DFT results

| formula | space group | method | remark | average volume per atom [Å³/atom] | observed |
|---|---|---|---|---|---|
| HfZrTi₂O₈ | P1 | DFT-PBE | - | 11 | - |
| fcc La | Fm-3m | PET-OMAD-S (machine-learned potential) | - | 34 | volume 37.13 Å³/atom (diffraction) |
| Cd₂ZnO₃ | C2/m | DFT-PBEsol | - | 12 | - |
| Ni₂CuZn | Fm3̄m | DFT-PBEsol | - | 11 | - |
| AlIn₂GaP₄ | P4̄2m | PET-OMat-S+D3(BJ) (machine-learned potential) | - | 23 | - |
| Mn2Fe4CoNi | P4mm | SevenNet-l3i5 (machine-learned potential) | doubtful: it relaxed to a cell whose proportions differ from the given one's by over 8% | 11 | - |
| PtNi₂CuAl₆ | P3m1 | PET-OMat-S (machine-learned potential) | - | 15 | - |
| SrSi2 | P4332 | DFT-r2SCAN | - | 23 | volume 23.04 Å³/atom (diffraction) |